Simulation summary

Crystal & Symmetry & Case & Theory & Cell volume per atom [Å^3/atom] & experiment \\
\hline
C$_{4}$H$_{12}$I$_{4}$N$_{2}$ & P$\bar{1}$ & at 3 GPa & HSE & 12.8 & C4H12I4N2 (P-1) at ambient pressure: volume 14.74 Å³/atom (295 K, diffraction) \\
Mo$_{4}$Ru$_{2}$Nb$_{3}$ & P$\bar{3}$m1 & - & HSE & 15.6 & - \\
VLi$_{3}$Te$_{4}$ & P$\bar{4}$3m & - & HSE & 36.0 & - \\
GaInSbAs & Pmm2 & - & GGA-PBEsol & 28.4 & - \\
Y4Ag3In & P4/mmm & - & r²SCAN & 24.5 & - \\
AlAu$_{7}$ & Fm$\bar{3}$m & - & GGA-PBEsol & 16.8 & - \\
SnP & R$\bar{3}$m & - & rev-vdW-DF2 & 26.9 & - \\
V$_{2}$MgO$_{5}$ & Cmcm & uniaxial strain ε = -1.2% along [001] & GGA-PBEsol & 12.5 & - \\
NpBr$_{3}$ & P6$_{3}$/m & +1.6% (0001) biaxial strain & r²SCAN & 30.9 & unstrained NpBr3 (P63/m): volume 29.73 Å³/atom (diffraction) \\
Nb6GaGe & Pm-3 & - & PET-MAD-S 1.6 (machine-learned potential) & 17.3 & - \\
ZrHfSiSe$_{6}$ & P3m1 & - & PET-OMat-S (machine-learned potential) & 21.6 & - \\
Cu2InBTe4 & I-4 & - & GGA-PBEsol & 25.2 & - \\
GaNiAuSc & P6$_{3}$mc & - & GGA-PBEsol & 15.9 & - \\
Hf$_{2}$P$_{3}$ & Cmcm & - & r²SCAN & 17.9 & - \\
ZrMo3S7Te & P3m1 & - & r²SCAN+D3(BJ) & 19.7 & - \\
MoZrSiC$_{3}$ & P3m1 & - & PET-OMat-S (machine-learned potential) & 13.3 & - \\